Q: What does HISS give for cubic SrRuO3 (space group No. 221)?
A: The average volume per atom is 12 Å3/atom.
Experiment gives SrRuO3 (Pnma) a volume of 12.08 Å³/atom (diffraction).

Q: What does SOGGA give for an aluminum-on-silicon substitution (Al_Si) (4-fold site) in Ba2MgAu4Si3 (space group No. 115) (1 in 12)?
A: The DOS near EF (about ±0.4 eV) is 0.445 states/eV per atom.

Q: What does DFT (r2SCAN) give for a (100)-oriented surface of NiHfAs2 (space group No. 129) (7.6 Å film)?
A: The γ_surf is 1.3 J/m².

Task: estimate the WC result for Sc2SbS (space group No. 62).
Answer: DOS near EF (about ±0.4 eV) 0.460 states/eV per atom

Task: estimate the MVS result for a thin film exposing the (0001) face of Cu2Sn3 (about 13 Å thick).
Answer: WF 4.4 eV

Q: What does PBEsol+DMFT give for Zn substituting for Mn in YMn3Al4O12 (space group Im-3) (1 in 6) (remark: not the ground state)?
A: The maximum dynamically screened moment of a d shell in the paramagnetic state is 3.971 Bohr magnetons and the largest instantaneous d-shell moment m_inst is 4.053 Bohr magnetons.

Q: What does DFT (r2SCAN) give for a (100)-oriented surface of SrS3 (space group No. 41) (10.1 Å film)?
A: The CBM depth below vacuum is 3.3 eV.

Task: estimate the BEEF-vdW result for Bi substituting for Hf (site 3 of 3) in Hf5TiN6 (space group P-6m2) (1 in 20).
Answer: DOS near EF (about ±0.4 eV) 0.268 states/eV per atom

Q: What does DD-RSH-CAM give for an oxygen-on-hydrogen substitution (O_H) (12-fold site) in Ba2H3Br (space group No. 164) (8.33% O) (remark: doubtful)?
A: The calculated maximum gap around the Fermi energy is 3.322 eV, the total spin magnetic moment of the cell is 0.500 Bohr magnetons and the highest spin moment of any atom is 0.152 Bohr magnetons.

Q: What does hybrid DFT (HSE06) give for a thin film exposing the (10-10) face of Mn3Cu4Ge2 (about 12 Å thick (on the ordered crystal's own axes), with Ni for the outermost Cu)?
A: The DOS near EF (about ±0.2 eV) is 0.325 states/eV per atom, the near-EF spin polarization is -22.31 % and the highest spin moment of any atom is 4.152 Bohr magnetons.

Task: estimate the DFT (r2SCAN) result for a (100)-oriented surface of TiGeO4 (space group No. 12) (9.3 Å film).
Answer: CBM depth below vacuum 4.1 eV

Q: What does DFT (PBEsol) give for a (101)-oriented surface of Mg4NbRh5 (space group No. 123) (12.2 Å film)?
A: The DOS near EF (about ±0.2 eV) is 0.676 states/eV per atom.

Q: What does WC give for P substituting for O (next to 1 Te) in γ-TeO2 (space group P212121) (12.5% P)?
A: The total spin magnetic moment of the cell is 1 Bohr magnetons and the highest spin moment of any atom is 0.304 Bohr magnetons.

Task: estimate the DFT (PBEsol) result for a sulfur-on-oxygen substitution (S_O) (site 1 of 2) in NaBaBO3 (space group No. 12) (1 in 24).
Answer: calculated maximum gap around the Fermi energy 3.618 eV and calculated electronic gap between occupied and empty levels 3.618 eV

Task: estimate the PET-OMat-S (machine-learned potential) result for a phosphorus-on-carbon substitution (P_C) (next to 3 Ge and 1 Si) in Ge3SiC (space group No. 8) (1 in 6).
Answer: substitutional energy -1.5 eV

Task: estimate the MACE-MPA-0+D3(BJ) (machine-learned potential) result for O substituting for N (site 2 of 2) in Ga7N2P2As3 (space group P1) (1 in 4).
Answer: substitutional energy -2.6 eV